Simulation summary

ordered Al0.5Ga0.5P (No. 115) / PET-MAD-S 1.6+D3(BJ) (machine-learned potential) / volume per atom: 20.1 Å^3/atom
tetragonal HfO2(100) surface, 5.4 Å thin film / revPBE / electron affinity χ: 1.76 eV; vs measured: HfO2 (phase not stated): electron affinity 2.7 eV
Ta5NbC6 (C2/m) / DFT (PBE) / volume per atom: 11.2 Å^3/atom
rock-salt InAs (Fm-3m), (001) surface, 14.1 Å film / DFT (PBEsol) / surface energy per unit area: 0.46 J m⁻²; vs measured: InAs (F-43m): surface energy 0.43 J/m² (single crystal, (110) face, indentation)
TlCl (Fm-3m), S substituting for Cl, 1 in 16 / DFT (PBE) / cell length a: 6.481 Å / mean dopant-site bond length (CN = 6): 3.087 Å / relative change in volume per atom: -2.121 %
ordered InP0.5As0.5(11-20) surface (No. 160), 6.4 Å thin film / PBE+D3(BJ) / electron affinity χ: 4.44 eV
Pb2SnO4 (P42/mbc), Bi substituting for Sn, 1 in 4 / hybrid DFT (HSE06) (remark: doubtful) / total magnetization of the cell: 0.000 μ_B / maximum site-projected spin moment: 0.000 μ_B
ordered Sn0.5Ge0.5(100) surface (No. 51), d_slab = 6.5 Å, hydrogen termination / DFT-LDA / electron affinity χ: 3.89 eV
rock-salt ClCs(110) surface (No. 225), 12.2 Å thin film / hybrid DFT (HSE06) / electron affinity χ: 1.06 eV
PtAu (P4/mmm), (101) surface, 9.1 Å film / DFT (PBE) (remark: doubtful: it includes the strain energy of another functional's geometry) / surface energy per unit area: 1.16 J m⁻²
CdSnTe2 (No. 10), neutral Sn on the Te site (site 4 of 4), 24-atom cell, chemical potentials of the pure elements / DFT (PBE) / E_form: 1.14 eV
2H-MoTe2 (P63/mmc), sheet, 1 layer / rVV10 / cleavage energy E_cl: 0.46 J m⁻²
CN2Nb2Ta (No. 156), Mo dopant on a Nb site (next to 6 N), substituted fraction x = 1/8 / DFT (r2SCAN) / cell length a: 2.973 Å / c-axis lattice parameter: 8.606 Å / mean dopant-site bond length (CN = 6): 2.203 Å / relative change in volume per atom: -0.619 %
CdSnAs2 (R-3m), (11-20) surface, 6.0 Å film / DFT (PBEsol) / mean nearest-neighbour distance: 2.684 Å / height difference between the highest and lowest nuclei in the film: 4.101 Å / shortest interatomic distance: 2.646 Å
Au3NbS3Se (No. 160) / DFT (PBE) (remark: doubtful) / ε(0): 8.2
Mg5Zn2O7 (I4/mmm), Ga substituting for Mg (site 1 of 3), 10% Ga / DFT (PBE) (remark: doubtful) / total magnetization of the cell: 0.119 μ_B / maximum site-projected spin moment: 0.049 μ_B
α-AgAlO2, Pb dopant on an Ag site, substituted fraction x = 1/7 / DFT (PBE) / cell length a: 2.928 Å / c-axis lattice parameter: 18.93 Å / mean dopant-site bond length (CN = 2): 2.332 Å / relative change in volume per atom: 2.408 %
L12 Ni3Si, Sn dopant on a Si site, substituted fraction x = 1/8 / PET-OMat-S (machine-learned potential) / ΔE_sub: 1.40 eV
hexagonal LaCl3 (P63/m), (0001) surface, 6.5 Å film / DFT (PBE) / E_vac − E_VBM: 6.75 eV
α-AgF2, nanosheet, number of layers: 4 / DFT-LDA / work function Φ: 7.13 eV
S2TiV, slab cut parallel to the (010) plane, about 12 Å thick, orientation given in the ordered crystal's axes, with zirconium in place of the outermost titanium / DFT (PBE) / work function Φ: 3.04 eV
Pb4Se3Te (R-3m), neutral Se vacancy (site 2 of 2), 32-atom cell, from the pure elements / DFT (PBEsol) / E_form: 2.26 eV
FeH2O5S (No. 15) / PBE0 / calculated electronic gap between occupied and empty levels: 4.643 eV / maximum site-projected spin moment: 3.696 μ_B
Pb3SSe2SnTe, nanosheet / SCAN (remark: doubtful) / E_vac − E_VBM: 4.40 eV
NW (No. 186) / PET-MAD-S 1.6 (machine-learned potential) / volume per atom: 11.8 Å^3/atom; vs measured: NW (P-6m2): volume 10.23 Å³/atom (diffraction)
ordered Mg0.25Cd0.25Zn0.5S(11-20) surface (No. 156), 7.8 Å thin film / DFT (PBEsol) / E_vac − E_VBM: 6.15 eV
ordered Sc0.6In0.4N (No. 139) / DFT (PBEsol) / lowest optical phonon frequency at Γ (imaginary shown as negative): 96.36 cm⁻¹
Al (Fm-3m), (001) surface, 10.0 Å film / optB88-vdW / work function Φ: 4.43 eV; vs measured: work function 4.41 eV (fcc, (001) face)
Al2CoNi(110) surface (No. 123), 8.2 Å thin film / DFT (PBE) / density of states within about 0.2 eV of the Fermi energy: 0.485 states/eV per atom / degree of spin polarisation around E_F: 11.42 % / maximum site-projected spin moment: 0.374 μ_B
O2Ti-II(010) surface, 11.0 Å thin film / DFT (PBEsol) / surface energy per unit area: 1.01 J m⁻²; vs measured: O2Ti (rutile, P42/mnm): mean surface energy 2.2 J/m² (calorimetry)
S2V (No. 164), nanosheet, number of layers: 3 / DFT (PBEsol) / density of states within about 0.2 eV of the Fermi energy: 0.677 states/eV per atom
CaPd5 (P6/mmm), Ti substituting for Ca, under +1.6% of biaxial strain in the (0001) plane, 1 in 6 / DFT (r2SCAN) (remark: doubtful: it includes the strain energy of another functional's geometry) / ΔE_sub: 1.76 eV